First-principles data

* LiAgSO4 [I-4], (100) surface plane, film 12.7 angstroms in thickness: r2SCAN meta-GGA theoretical band gap 3.30 eV
* CaTi2N3 [Immm]: mBEEF theoretical band gap 0.00 eV
* Ti2Ru3Sb2 [R3m], (11-20) surface plane, film 4.4 angstroms in thickness: HSE06 hybrid DFT theoretical band gap 0.59 eV
* Sr2AgPdNi8 [P-6m2]: r2SCAN meta-GGA theoretical band gap 0.00 eV
* Hf2Sn3S9Se [Cm], sheet, 1 layer: HSEsol theoretical band gap 1.76 eV
* ThOPo [P4/nmm], nanosheet, 2-layer stack: optPBE-vdW theoretical band gap 0.68 eV
* BeAg2SnS4 [I-42m], (100) surface plane, film 10.5 angstroms in thickness: HISS theoretical band gap 1.93 eV
* Sc6Ga2N [Fm-3m], (111) surface, 5.0 Å film: HSEsol theoretical band gap 0.00 eV
* LaScPt2Zn [I-4m2], (100) surface, 4.1 Å film: HSE06 hybrid DFT theoretical band gap 0.00 eV
* La3Pt2NiIn3 [P-62m]: PBEsol+DMFT theoretical band gap 0.00 eV
* Fr2PtI6, film with its surfaces parallel to the (111) planes, ~13 Å thick, indexed on the ordered crystal's axes, outermost Fr replaced by Cs: r2SCAN meta-GGA theoretical band gap 0.96 eV
* IrAu2Zn5 [I4/mmm], (100) surface plane, film 6.0 angstroms in thickness: SOGGA theoretical band gap 0.00 eV
* Sr8Ag [I4/mmm], (101) surface, 8.4 Å film: r2SCAN+rVV10+SOC theoretical band gap 0.00 eV
* CdHg6SeTe2S4 [Cm]: HSE06 hybrid DFT theoretical band gap 0.00 eV
* SrBiAs [Cmcm], (001) surface, 4.3 Å film: r2SCAN+D3(BJ)+SOC theoretical band gap 0.00 eV
* Sc4Pd5Ag [P4/mmm]: r2SCAN meta-GGA theoretical band gap 0.00 eV
* IrIn2O6 [P42/mnm], (001) surface plane, film 9.8 angstroms in thickness: DFT (PBEsol) theoretical band gap 0.00 eV
* ordered Zn0.5Hg0.5S0.75Se0.25 [Pm]: HSE06 hybrid DFT theoretical band gap 1.14 eV
* Cu2CdSiTe4 [Pmn21]: HSE06 hybrid DFT theoretical band gap 1.40 eV
* RbLiRuF6 [P312]: HSE06 hybrid DFT theoretical band gap 2.48 eV
* CdCl2-type CoCl2 [R-3m], nanosheet, 3-layer stack: PBEsol+DMFT theoretical band gap 4.38 eV; vs measured: CoCl2 (R-3m): band gap = 3.9 eV (film, 1 layer, scanning tunnelling spectroscopy at low temperature)
* Pb2AuI7 [P-1]: HISS theoretical band gap 1.84 eV
* Zr3C2O [C2/m], (010) surface, 4.9 Å film: HISS theoretical band gap 0.00 eV
* Mg2ScZn [P4mm], (110) surface, 8.9 Å film: HSEsol theoretical band gap 0.00 eV